Simulation summary

double perovskite caesium silver indium bromide; HSEsol; computed direct gap E_g,dir: 1.214 eV [experimental value: optical gap = 2.36 eV (powder, diffuse reflectance)]
tetragonal HgMg2SeTe2 (I-4m2), using the HgCd2SeTe2 cell parameters; DFT-PBE; incompressibility: 29 GPa
tetragonal NaGa4 (I4/mmm), (001) in-plane biaxial strain of -3.6%; DFT-PBE; volume: 20 Å³ per atom [experimental value: unstrained NaGa4 (I4/mmm): volume = 19.96 Å³/atom (diffraction)]
orthorhombic CrMoRu6 (Pmm2); PET-OMat-S (machine-learned potential) (remark: without LO-TO splitting); highest Γ-point phonon frequency: 234 cm-1
monoclinic ordered Ge1.5Si1.5N4 (Pm), (001) in-plane biaxial strain of +1.5%; revPBE; hole conductivity effective mass (directional harmonic mean): 1.169 mₑ
HfZr2TiO8 (Pm), -2.4% biaxial strain in the (001) plane; PET-MAD-S 1.6 (machine-learned potential); volume: 11 Å³ per atom
alpha-vanadia (Pmmn), (100) in-plane biaxial strain of +0.5%; DFT-PBEsol; hole conductivity effective mass (directional harmonic mean): 3.066 mₑ; strain energy per atom: 0.131 meV/atom; mean in-plane stress σ_∥ (positive = tensile): 0.508 GPa
monoclinic TiSiO4 (titanium orthosilicate) (C2), (100) in-plane biaxial strain of +1%; DFT-PBE; computed direct gap E_g,dir: 3.482 eV
Sb2SSeI2, two-dimensional structure, +1.5% in-plane biaxial strain; PBE+D3 (remark: doubtful); hole conductivity effective mass (directional harmonic mean): 2.667 mₑ
monoclinic ScInO3 (C2/m); vdW-DF-cx; CBM effective mass: 0.41 mₑ
tetragonal InGaAl2N4 (P-42m), uniaxially strained by -2% along [100]; DFT-PBE; volume: 12 Å³ per atom
Ti5Nb2N7 (C2/m); DFT-PBE; formation energy from the elements: -1.5 eV atom⁻¹